Simulation summary

## PbTiO₃ (lead titanium oxide) (Amm2, No. 38)
MS2 results
remark: doubtful: it includes the strain energy of another functional's geometry
formation energy: -2.34 eV/atom
experiment: PbTiO3 (distorted CaTiO3 type, P4mm): formation enthalpy = -286.5 kcal/mol (298 K)

## ordered Ge₀.₅Sn₀.₅O (Cmc2₁, No. 36)
LDA results
remark: doubtful: it includes the strain energy of another functional's geometry
formation energy: -1.35 eV/atom

## ordered MgGe₀.₅Si₀.₅O₃ (R3, No. 146), R3 configuration, 12% heteroatomic pairs
PBE results
formation energy: -2.31 eV/atom

## Hf₆ZrC₄N₃ (R3m, No. 160)
r2SCAN results
formation energy: -1.50 eV/atom

## PbCaTi₂O₆ (lead calcium titanium oxide) (Cmcm, No. 63)
LAK results
formation energy: -3.05 eV/atom

## B2 PtMn (Pm-3m, No. 221)
PBEsol results
remark: not the ground state; doubtful
formation energy: -0.21 eV/atom

## SrVAs2 (I4/mmm)
PBE results
remark: doubtful: it includes the strain energy of another functional's geometry
formation energy: -0.70 eV/atom

## HfSnGeSiO8 (P2)
PBEsol results
formation energy: -2.46 eV/atom

## ordered InP₀.₂₅As₀.₂₅Sb₀.₅ (Aem2, No. 39)
LDA results
formation energy: -0.13 eV/atom

## MgZn2Se3 (P3m1)
MACE-MPA-0+D3(BJ) (machine-learned potential) results
formation energy: -0.86 eV/atom

## InGaAlSb₃ (indium gallium aluminum antimonide) (P3m1, No. 156)
PET-OMat-S (machine-learned potential) results
formation energy: -0.11 eV/atom

## neighborite (NaMgF₃)
PBEsol results
formation energy: -3.23 eV/atom
experiment: formation enthalpy = -1716 kJ/mol (298 K)

## K₄BiAsCl₁₂ (R-3m, No. 166)
PBEsol results
formation energy: -1.30 eV/atom

## AgCrWS₄ (silver chromium tungsten sulfide) (P2/m, No. 10)
MACE-MPA-0 (machine-learned potential) results
formation energy: -0.43 eV/atom

## GaB₇N₄As₄ (Pmm2, No. 25)
PET-OMat-S (machine-learned potential) results
remark: doubtful: it includes the strain energy of another functional's geometry
formation energy: -0.04 eV/atom

## InGa₂Al₃P₆ (indium gallium aluminum phosphide) (Cm, No. 8)
PBEsol+D3(BJ) results
remark: doubtful: it includes the strain energy of another functional's geometry
formation energy: -0.39 eV/atom

## Pb2ZrNbO6 (P4/mmm), started as Pmmm
r2SCAN results
formation energy: -2.45 eV/atom

## ordered Cs₀.₅K₀.₅Au (P4/mmm, No. 123)
r2SCAN results
remark: doubtful: it includes the strain energy of another functional's geometry
formation energy: -0.34 eV/atom

## YAlSe3 (R-3c)
PBEsol results
formation energy: -1.19 eV/atom

## ordered WGe₀.₅Si₀.₅Te₄ (Pmmm, No. 47)
PBE results
formation energy: 0.30 eV/atom

## Nb-W compound NbW₂ (I4/mmm, No. 139)
SevenNet-0 (machine-learned potential) results
formation energy: -0.17 eV/atom

## InAl2As3 (P3m1)
PBEsol results
formation energy: -0.33 eV/atom

## CdSe (cadmium selenide) (P3₂21, No. 154)
PBE results
formation energy: -0.52 eV/atom
experiment: CdSe (α, P63mc): formation enthalpy = -143.1 kJ/mol (298 K)

## ScInN2 (R-3m)
PBEsol results
formation energy: -0.96 eV/atom

## VNBr (Cmmm, No. 65)
PBE results
formation energy: -0.38 eV/atom

## Ta5NbN6 (Cm)
PET-MAD-S 1.6 (machine-learned potential) results
formation energy: -1.30 eV/atom

## Pd-Au-Cu-Sn compound Pd₃Au₂CuSn₆ (P-3m1, No. 164)
PBE results
formation energy: -0.33 eV/atom

## HfNbTi₂Si₄ (hafnium niobium titanium silicide) (Pmmm, No. 47)
TPSS results
remark: doubtful: it includes the strain energy of another functional's geometry
formation energy: -0.51 eV/atom

## KBiZr2O6 (C2/m)
LDA results
remark: doubtful: it includes the strain energy of another functional's geometry
formation energy: -2.81 eV/atom

## Tm-Co-Al compound Tm₂Co₃Al₉ (Cmcm, No. 63)
PBE results
formation energy: -0.56 eV/atom

## Ti₆CN₅ (C2/m, No. 12)
r2SCAN results
remark: doubtful: it includes the strain energy of another functional's geometry
formation energy: -1.82 eV/atom

## Hf₂ZrBC₂ (P3m1, No. 156)
PET-OMAD-S (machine-learned potential) results
formation energy: -0.79 eV/atom